First-principles data

27R-SiC; PET-OMat-S (machine-learned potential); volume 10 Å³ per atom; vs experiment: volume 10.34 Å³/atom (27-layer polytype, diffraction)